Nb₃W (#223), [001], [110] shear strain component = +2.25% by r2SCAN meta-GGA -> electronic DOS in a window of about ±0.2 eV centered on the Fermi energy 1.167 states/eV per atom, strain-induced change in total energy -0.533 meV atom⁻¹, shear stress σs -0.179 GPa
Mg₄RhCu (#97) by DFT (PBEsol) -> electronic DOS in a window of about ±0.2 eV centered on the Fermi energy 0.240 states/eV per atom, GH 35.55 GPa, VRH-averaged elastic modulus E 90.59 GPa, elastic stiffness coefficient c11 98.48 GPa, elastic stiffness coefficient c12 61.86 GPa, elastic stiffness coefficient c13 39.21 GPa
L12 Mn₃Ge (#221) by HSEsol -> electronic DOS in a window of about ±0.2 eV centered on the Fermi energy 0.600 states/eV per atom, spin polarization around the Fermi energy -57.83 %, largest atomic spin magnetic moment 4.266 μ_B; vs measured: ordered moment 0.87 μB (powder, for Mn, saturation magnetisation per Mn)
Cu₃Sb (#194) by AM05 -> electronic DOS in a window of about ±0.2 eV centered on the Fermi energy 0.273 states/eV per atom
D03 Fe₃Ga, at p = 2 GPa by HISS -> electronic DOS in a window of about ±0.2 eV centered on the Fermi energy 0.260 states/eV per atom, spin polarization around the Fermi energy -22.55 %, largest atomic spin magnetic moment 3.285 μ_B; vs measured: Fe3Ga (Fm-3m) at ambient pressure: ordered moment 1.7 μB (for Fe)
VWIrPt (#47) by HSE06 hybrid DFT -> electronic DOS in a window of about ±0.2 eV centered on the Fermi energy 0.349 states/eV per atom, average Fermi velocity 7.585 10⁵ m/s, GH 188.3 GPa, VRH-averaged elastic modulus E 473.8 GPa, Hill-averaged Poisson ratio 0.258, longitudinal wave velocity of the polycrystalline aggregate 5.647 km/s
AgIrZn2 (I-4m2), on the lattice of MgIrZn2 by WC -> electronic DOS in a window of about ±0.2 eV centered on the Fermi energy 0.434 states/eV per atom, average Fermi velocity 6.009 10⁵ m/s
Lu2CuAl3 (P3m1) by HSE06 hybrid DFT -> electronic DOS in a window of about ±0.2 eV centered on the Fermi energy 0.309 states/eV per atom
La2NiZn (Amm2), at 1.5 GPa by DFT (PBEsol) -> electronic DOS in a window of about ±0.2 eV centered on the Fermi energy 1.065 states/eV per atom, average Fermi velocity 2.432 10⁵ m/s
Zr₂NbCo₂ (#71), (001) plane strained biaxially by +3.6%, remaining dimensions unchanged by r2SCAN meta-GGA -> electronic DOS in a window of about ±0.2 eV centered on the Fermi energy 0.876 states/eV per atom, strain-induced change in total energy 48.15 meV atom⁻¹, mean in-plane stress (negative in compression) 11.73 GPa
La₂AlCd (#123), cell parameters taken from La₂InCd by DFT (PBEsol) -> electronic DOS in a window of about ±0.2 eV centered on the Fermi energy 0.900 states/eV per atom, average Fermi velocity 2.779 10⁵ m/s
Rh₃Co (#221) by HISS -> electronic DOS in a window of about ±0.2 eV centered on the Fermi energy 0.426 states/eV per atom, spin polarization around the Fermi energy -59.89 %, largest atomic spin magnetic moment 2.132 μ_B
Lu2AsO2 (I4/mmm) by HSE06 hybrid DFT -> electronic DOS in a window of about ±0.2 eV centered on the Fermi energy 0.119 states/eV per atom
Mo₃Se₄Te₂ (#164) by DFT-LDA -> electronic DOS in a window of about ±0.2 eV centered on the Fermi energy 0.293 states/eV per atom
ordered Ge₀.₆₂₅Sn₀.₃₇₅ (#160) by HSE06 hybrid DFT -> electronic DOS in a window of about ±0.2 eV centered on the Fermi energy 0.030 states/eV per atom
HfCu₂Zn (#123) by OFR2 -> electronic DOS in a window of about ±0.2 eV centered on the Fermi energy 0.806 states/eV per atom